Calculated properties

According to rev-vdW-DF2, a sheet of PbBr<sub>2</sub> (space group P6<sub>3</sub>mc, #186) (4 layers) (remark: doubtful) has a VBM depth below vacuum of 7.0 eV.

At the HSE06@PBE level, a sheet of Ge2SSe (space group P21/m) (1 layer) shows a VBM depth below vacuum of 4.9 eV. When Ge2SSe (alloy, Pnma) is measured, the ionisation energy is 5.6 eV (XPS).

At the HSE06@PBE level, the (110) surface of chalcopyrite MgSiN2 (space group I-42d) (8.1 Å film) shows a VBM depth below vacuum of 6.2 eV.

According to PBE, the (10-10) face of PtTe<sub>2</sub> (space group P-3m1, #164) (3.5 Å film) has a VBM depth below vacuum of 4.3 eV.

At the HSEsol level, the (11-20) face of Sc<sub>2</sub>InAlN<sub>4</sub> (space group P3m1, #156) (5.2 Å film) shows a VBM depth below vacuum of 5.1 eV.

According to PBE+D3, the (010) surface of In3Al2GaN6 (space group Cm) (14.9 Å film) has a VBM depth below vacuum of 5.1 eV.

According to HSE06, the (010) surface of Al3AsSb2 (space group Imm2) (19.1 Å film) has a VBM depth below vacuum of 5.3 eV.

At the optB86b-vdW level, a sheet of Al8Te4Se3S (remark: doubtful) shows a VBM depth below vacuum of 5.4 eV.

According to HSE06, the (110) face of zinc-blende InSb (space group F-43m, #216) (4.6 Å film) has a VBM depth below vacuum of 5.2 eV. Experiment gives the (110) surface of InSb (F-43m) an ionisation energy of 4.84 eV (single crystal, (110) face, 1x1 surface).

At the HSEsol level, the (111) surface of Cs2SnCl6 (space group Fm-3m) (5.8 Å film) shows a VBM depth below vacuum of 7.8 eV.

At the r2SCAN+D3(BJ) level, a sheet of BiSb<sub>3</sub>Se<sub>2</sub>Te<sub>4</sub> (space group Pm, #6) (2 layers) (remark: doubtful) shows a VBM depth below vacuum of 4.6 eV.

According to PBEsol, the (100) face of SrBiO<sub>2</sub>Cl (space group Cmcm, #63) (11.4 Å film) has a VBM depth below vacuum of 5.9 eV.